Calculations on CrGa [I41/amd] with DFT-PBEsol (remark: not the ground state) yield a volume of 14.1 Å³ per atom. When CrGa (R-3m) is measured, the volume is 13.78 Å³/atom (diffraction).
With AM05, we obtain for Rb3NiH6 [#225] a volume of 16.4 Å³ per atom.